DFT results

Task: estimate the PBE result for Sm₂TiAlO₆ [P4/mmm, tetragonal] (at 4.5 GPa).
Answer: net magnetization 1.1 μ_B/atom

Q: What does PBE+U give for EuZnP [P6$_{3}$/mmc]?
A: The net magnetization is 2.4 μ_B/atom.

Q: What does LDA give for FeNi [R-3m]?
A: The net magnetization is 1.4 μ_B/atom.
Experiment gives Fe0.5Ni0.5 (alloy, Fm-3m) a saturation moment per atom of 1.65 μB (magnetisation).

Q: What does r2SCAN give for MnZnCr$_{3}$O$_{8}$ [P6$_{3}$mc]?
A: The net magnetization is 0.8 μ_B/atom.

Task: estimate the r2SCAN result for Li2CoFeF7 [Imma].
Answer: net magnetization 0.2 μ_B/atom

Task: estimate the AM05 result for Cr$_{2}$SbTe [P-6m2] (biaxial ε$_{∥}$ = +2.4%, (0001) plane).
Answer: net magnetization 1.5 μ_B/atom

Task: estimate the vdW-DF-C09 result for Mn$_{2}$CoAgSb$_{2}$ [R3m] (-3% uniaxial deformation along [11-20], cell otherwise fixed).
Answer: net magnetization 1.3 μ_B/atom

Task: estimate the optB86b-vdW result for a sheet of SnGeRhVTe6.
Answer: net magnetization 0.2 μ_B/atom

Task: estimate the PBEsol result for MnCd2S3 [I-4m2] (on the lattice of MnHg2S3).
Answer: net magnetization 0.0 μ_B/atom

Task: estimate the PBEsol result for MnBC [P-6m2].
Answer: net magnetization 1.2 μ_B/atom

Task: estimate the PBE result for Ti$_{3}$MoRuCo [P4mm].
Answer: net magnetization 0.1 μ_B/atom

Q: What does PBE+D2 give for a sheet of H2MnO2 (+2% biaxial strain in its plane)?
A: The net magnetization is 1.0 μ_B/atom.